Compound, Space group, System, Method, Volume [Å³/atom], experiment
WNi4, I4/m, -1.2% uniaxial strain along [110], PET-OMat-S (machine-learned potential), 11.6, unstrained WNi4 (I4/m): volume = 11.67 Å³/atom (diffraction)